NaCl-type tin arsenide
functional: PET-OMAD-S (machine-learned potential)
v_L (polycrystal): 3.962 km s⁻¹
S-wave velocity of the polycrystalline material: 2.062 km s⁻¹
Debye characteristic temperature from elastic data: 240.6 K
experimental value: Debye temperature = 235 K (calorimetric)

SnSi3O8 (Cmmm), +2.4% uniaxial strain along [100]
functional: HSE06@PBE
theoretical bandgap: 5.25 eV

NaNbS3 (R3c)
functional: SevenNet-0+D3(BJ) (machine-learned potential)
V/N: 21.6 A^3/atom

orthorhombic YNiC2 (Amm2)
functional: DFT (LDA)
density of states within about 0.2 eV of the Fermi energy: 0.314 states/eV per atom
average Fermi velocity: 3.558 10⁵ m/s